| formula | space group | case | experimental value | method | result |
|---|---|---|---|---|---|
| orthorhombic Mg2RuH4 | Cmcm | Mn incorporated on the Ru sublattice, sublattice concentration 1/8 | - | DFT-r2SCAN | total spin moment ms of the cell 1 Bohr magnetons; maximum spin magnetic moment on a single atom 0.851 Bohr magnetons |
| tetragonal BaCuAlSi2 | I-4m2 | - | - | DFT-PBEsol | density of states N(E) averaged over approximately EF ± 0.4 eV 0.260 states/eV per atom |
| rhombohedral In5N3As2 | R-3m | (11-20) face, thickness t = 3.5 Å | - | DFT-r2SCAN | ionization energy 5.19 eV |
| Pb6Sn4S6TeSe3 | Cm | - | - | DFT-PBEsol | volumetric mass density 7.168 g cm⁻³; mean nearest-neighbor separation 2.922 angstrom; lattice parameter a 34.45 angstrom; unit-cell edge length b 4.211 angstrom; cell parameter along the c axis 7.283 angstrom; interaxial angle β in the conventional cell 93.92 deg |
| Ti6ZnSn | Pm-3 | neutral H interstitial, 32-atom cell | - | DFT-r2SCAN | density of states N(E) averaged over approximately EF ± 0.4 eV 1.238 states/eV per atom |
| monoclinic CdPbAsSb | Cc | - | - | SG4 | density of states N(E) averaged over approximately EF ± 0.4 eV 0.167 states/eV per atom |
| tetragonal Ti4CoCu3 | P4mm | Ag incorporated on the Cu sublattice (next to 2 Co, 6 Cu and 6 Ti), sublattice concentration 1/12 | - | DFT-PBEsol | substitution energy 0.42 eV |
| tetragonal Zr2Pt2GaBi | I-42d | - | - | DFT-PBEsol | elastic-constant Debye temperature TD 273.8 K |
| tetragonal IrNi3CuAl5 | P4mm | (110) face, thickness t = 4.1 Å | - | DFT-PBEsol | density of states N(E) averaged over approximately EF ± 0.2 eV 0.565 states/eV per atom |
| tetragonal ZrTiCu | I4mm | (100) face, thickness t = 9.2 Å | - | DFT-r2SCAN | mean nearest-neighbor separation 2.680 angstrom; extent of the slab's atomic coordinates along the surface normal 7.588 angstrom; smallest interatomic separation 2.554 angstrom |
| tetragonal SrCuSF | P4/nmm | - | band gap 3.1 eV | DFT-HSE06 | calculated maximum bandgap in the neighbourhood of the Fermi energy 2.884 eV; calculated HOMO-LUMO gap 2.884 eV |
| Mg6SSe5 | C2/m | Sb substituting for S, 1 in 4 | - | r2SCAN+D3(BJ) | total spin moment ms of the cell 1 Bohr magnetons; maximum spin magnetic moment on a single atom 0.346 Bohr magnetons |
| tetragonal AgPd5InSb | I4mm | - | - | PET-OMAD-S (machine-learned potential) | average volume per atom 16.2 Å³/atom |
| Rb2YScS4 | - | (11-20) film, about 8 Å thick, with Na for the outermost Rb | - | DFT-HSE06 | CBM depth below vacuum 1.55 eV |
| AgCuHgSiS4 | I-4 | (100) surface, 8.3 Å film | - | DFT (LDA) | calculated bandgap energy 0.00 eV |
| A15 V3Ir | - | Sn incorporated on the Ir sublattice, sublattice concentration 1/8 | - | DFT-r2SCAN | substitution energy 2.32 eV |